Calculated properties

- TlAg3 (Fm-3m): PBE+D3(BJ) E_form 0.12 eV per atom
- In8Al3GaP12 (P1): PBE+D4 (remark: doubtful: it includes the strain energy of another functional's geometry) E_form -0.31 eV per atom
- Ga2Al3As5 (R3m): PET-MAD-S 1.6 (machine-learned potential) E_form -0.55 eV per atom
- CoPAs2Cl2 (C2): rev-vdW-DF2 E_form -0.21 eV per atom
- SiGeO4 (P6_3mc): PBE (remark: doubtful: it includes the strain energy of another functional's geometry) E_form -2.02 eV per atom
- Bi2AsSbSe3Te3, sheet: SevenNet-0+D3(BJ) (machine-learned potential) E_form -0.14 eV per atom
- In2Sc3GaN6 (Cm): MACE-MPA-0 (machine-learned potential) E_form -0.90 eV per atom
- In3AlAs4 (Pm): PET-OMat-S (machine-learned potential) E_form -0.28 eV per atom
- HfZr2N3 (Immm): PET-OMat-S (machine-learned potential) E_form -1.82 eV per atom
- MgZnO2 (Pmmn): PBE E_form -2.02 eV per atom
- HgZnTe2 (R3m): PBE E_form -0.29 eV per atom
- NbCo2Ni (P4/mmm): LDA (remark: doubtful: it includes the strain energy of another functional's geometry) E_form -0.29 eV per atom
- CaAl2Ge2 (P-3m1): PBE E_form -0.38 eV per atom
- HfSSe (R3m): PBEsol (remark: doubtful: it includes the strain energy of another functional's geometry) E_form -1.32 eV per atom
- B2 CoAl (Pm-3m): vdW-DF-cx (remark: doubtful: it includes the strain energy of another functional's geometry) E_form -0.62 eV per atom [lab value: formation enthalpy = -26.4 kcal/mol (298 K)]
- MgSiO3 (C2/m): LAK (remark: doubtful: it includes the strain energy of another functional's geometry) E_form -3.07 eV per atom [lab value: MgSiO3 (Pbca): formation enthalpy = -1546 kJ/mol (298.15 K, critical evaluation of calorimetric and phase-equilibrium data)]
- Hf2Ti2NbC2N3 (Imm2): SevenNet-0 (machine-learned potential) E_form -1.39 eV per atom
- Fe5Co2Ni3 (P2/m): PBEsol E_form 0.00 eV per atom
- WGeSi (Ibam): LDA (remark: doubtful: it includes the strain energy of another functional's geometry) E_form -0.21 eV per atom
- WTeS (C2/m), 2D slab, 1L nanosheet: PBE+D3(BJ) E_form -0.38 eV per atom
- KAgAlF5 (Pmmm): PET-MAD-S 1.6 (machine-learned potential) E_form -3.01 eV per atom
- LiC12 (P6/mmm), 2D slab, 1L nanosheet: PET-MAD-S 1.6 (machine-learned potential) (remark: doubtful: it includes the strain energy of another functional's geometry) E_form -0.10 eV per atom
- InGa3Al4N8 (P1): BLYP (remark: doubtful: it includes the strain energy of another functional's geometry) E_form -1.02 eV per atom
- Bi3SbTe6 (Cm), 2D slab, 1L nanosheet: MACE-MPA-0+D3(BJ) (machine-learned potential) E_form -0.13 eV per atom
- CoNi (R-3m): PBEsol E_form 0.01 eV per atom
- Ag2CeAs2 (P-3m1): PBE E_form -0.60 eV per atom
- Al5GaAs4Sb2 (Cm): WC (remark: doubtful: it includes the strain energy of another functional's geometry) E_form -0.32 eV per atom
- β-NiH: LDA (remark: doubtful: it includes the strain energy of another functional's geometry) E_form -0.21 eV per atom [lab value: formation enthalpy = -4.4 kJ/mol]
- KTlTiF6 (P3m1): PET-MAD-S 1.6 (machine-learned potential) E_form -3.30 eV per atom
- FePd (P63/mmc): SevenNet-0 (machine-learned potential) E_form -0.06 eV per atom
- CdHfO3 (C2/m): PW91 (remark: doubtful: it includes the strain energy of another functional's geometry) E_form -2.54 eV per atom
- hexagonal La2O2S (P-3m1): PBE+D3 (remark: doubtful: it includes the strain energy of another functional's geometry) E_form -3.18 eV per atom [lab value: formation enthalpy = -3.573 eV/atom (powder, average of compiled experimental values)]